Q: What does EAM (force field) give for CoAl₃ (space group No. 221) (-2.4% [111] uniaxial strain)?
A: The energy relative to the unstrained structure is 3.544 meV per atom and the uniaxial stress (+ tensile, − compressive) is -3.321 GPa.

Task: estimate the DFT (PBEsol) result for SnCSi2S8 (space group P3m1).
Answer: D_calc 1.478 g cm⁻³, average nearest-neighbor distance 2.002 angstrom, lattice constant a 6.654 angstrom, c 12.99 angstrom and avg. 1NN shell distance (S site) 2.015 angstrom

Task: estimate the PET-OMAD-S (machine-learned potential) result for MgScGaO₄ (space group No. 160) ((0001)-plane biaxial strain: +0.8%).
Answer: energy relative to the unstrained structure 1.246 meV per atom and avg. in-plane stress (+ = tension) 2.196 GPa

Q: What does r2SCAN meta-GGA give for HfW (space group No. 221) ((110)-plane biaxial strain: +2.4%)?
A: The calculated VBM–CBM gap is 0.00 eV.

Q: What does DFT (PBEsol) give for PdNi (space group No. 221) (remark: doubtful)?
A: The magnetization M is 0.52 μB/atom.

Task: estimate the DFT (PBEsol) result for Pr2O3 (space group P-3m1) (+3% uniaxial strain along [1-100], other dimensions held).
Answer: magnetization M 0.80 μB/atom

Task: estimate the DFT (PBE) result for InGaN₂ (space group No. 156).
Answer: mean atomic volume 14.0 Å3/atom

Task: estimate the DFT (PBE) result for MnCoPd₃Ni₃ (space group No. 115).
Answer: magnetization M 1.06 μB/atom

Task: estimate the DFT (PBEsol) result for InGaAlP₃ (space group No. 8).
Answer: bulk modulus B 79 GPa

Q: What does r2SCAN meta-GGA give for orthorhombic Ba₂In₂O₅?
A: The CBM effective mass is 0.28 m0.

Task: estimate the r2SCAN meta-GGA result for LaYGa₂O₆ (space group No. 123).
Answer: shear modulus (VRH average) 113.7 GPa, Young's modulus E in the Hill approximation 287.7 GPa, single-crystal elastic constant C11 353.9 GPa, single-crystal elastic constant C12 133.7 GPa and single-crystal elastic constant C13 126.4 GPa

When unstrained PbS0.5Se0.5 (alloy, Fm-3m) is measured, the band gap is 0.33 eV (300 K).
Q: What does HSE06 hybrid DFT give for Pb2SSe (space group P4/nmm) (-0.75% biaxial strain in the (001) plane)?
A: The calculated direct band gap is 0.781 eV.

Q: What does MACE-MPA-0 (machine-learned potential) give for FeCoPtNi (space group No. 47) (-0.75% [010] uniaxial strain)?
A: The energy relative to the unstrained structure is 0.366 meV per atom and the uniaxial stress (+ tensile, − compressive) is -1.255 GPa.

Measurements on SrFeO3 (Pm-3m) find an ordered moment of 2.96 μB (for Fe, at 2 K, by neutron diffraction, on a single crystal).
Q: What does DFT (PBEsol) give for perovskite SrFeO₃ (AFM, alternating (001) planes)?
A: The density of electronic states g(E) within roughly 0.4 eV on either side of the Fermi level is 0.275 states/eV per atom, the maximum site-projected spin moment is 2.855 μ_B and the energy relative to the ferromagnetically initialized state is 81.28 meV per Fe atom.

Q: What does DFT (PBE) give for spinel ZnGa2O4 (space group Fd-3m)?
A: The directional harmonic mean hole mass ⟨1/mh*⟩⁻¹ is 1.587 m0.

Task: estimate the DFT (PBE) result for Ag₆SbBi (space group No. 187) (lattice parameters set to Na₆SbBi values) (remark: doubtful).
Answer: density of electronic states g(E) within roughly 0.2 eV on either side of the Fermi level 0.299 states/eV per atom

Q: What does DFT (PBE) give for AgCd₂InSe₄ (space group No. 8)?
A: The mean atomic volume is 29.4 Å3/atom.

Task: estimate the GFN1-xTB (tight binding) result for W₃MoS₈ (space group No. 44) ((010)-plane biaxial strain: +2%).
Answer: directional harmonic mean hole mass ⟨1/mh*⟩⁻¹ 0.763 m0, energy relative to the unstrained structure 9.309 meV per atom and avg. in-plane stress (+ = tension) 4.201 GPa

Task: estimate the r2SCAN meta-GGA result for HfSi₃O₈ (space group No. 156).
Answer: mean atomic volume 19.6 Å3/atom

Task: estimate the MACE-MPA-0 (machine-learned potential) result for CsCl-type LiHg (space group No. 221).
Answer: bulk modulus B 29 GPa

Q: What does PBE+D3(BJ) give for V₂SSe₃ (space group No. 156) ((0001)-plane biaxial strain: +1%)?
A: The magnetization M is 0.28 μB/atom.

Task: estimate the PBE+U result for FeZnC2O6 (space group P-1).
Answer: E_form -1.81 eV atom⁻¹

Task: estimate the HSE06@PBE result for Ga₂Al₅As₇ (space group No. 5) (C2-type order, 43% pairs of dissimilar atoms).
Answer: calculated direct band gap 2.249 eV

Q: What does SevenNet-l3i5 (machine-learned potential) give for Mg₂CdZnO₄ (space group No. 99)?
A: The single-crystal elastic constant C44 is 58.35 GPa, the polycrystalline Poisson's ratio ν (Hill average) is 0.338, the polycrystalline longitudinal elastic wave velocity vl is 5.925 km s⁻¹, the vt (polycrystal) is 2.928 km s⁻¹ and the Debye temperature from elastic constants is 439.3 K.

When unstrained RbBSe3 (P21/c) is measured, the volume is 26.77 Å³/atom (diffraction).
Q: What does r2SCAN meta-GGA give for RbBSe3 (space group P21/c) (+1.6% biaxial strain in the (100) plane)?
A: The mean atomic volume is 28.3 Å3/atom.

Task: estimate the DFT (PBE) result for V₂Al (space group No. 136).
Answer: single-crystal elastic constant C33 271.5 GPa and single-crystal elastic constant C44 77.83 GPa

Q: What does r2SCAN+D3(BJ) give for InBNAs (space group No. 187)?
A: The calculated VBM–CBM gap is 0.65 eV.

Q: What does DFT (PBEsol) give for Ba2ZrTiO6 (space group P4/mmm) (-0.5% biaxial strain in the (100) plane) (remark: doubtful)?
A: The directional harmonic mean hole mass ⟨1/mh*⟩⁻¹ is 1.166 m0.

Task: estimate the MACE-MPA-0 (machine-learned potential) result for TiSi (space group No. 65) (-1.2% [001] uniaxial strain) (remark: without LO-TO splitting).
Answer: highest Γ-point phonon frequency 385 1/cm

Q: What does DFT-LDA give for Al₄P₂AsSb (space group No. 8)?
A: The mean atomic volume is 22.5 Å3/atom.

Q: What does DFT (PBE) give for TaWMo₂Si₈ (space group No. 119) ((001)-plane biaxial strain: +2%) (remark: doubtful: the average over energy may be far from the value at the Fermi level itself, and can even change the other way)?
A: The density of electronic states g(E) within roughly 0.4 eV on either side of the Fermi level is 0.253 states/eV per atom.

Task: estimate the DFT-LDA result for Sn₂SeTe (space group No. 123).
Answer: mean atomic volume 28.2 Å3/atom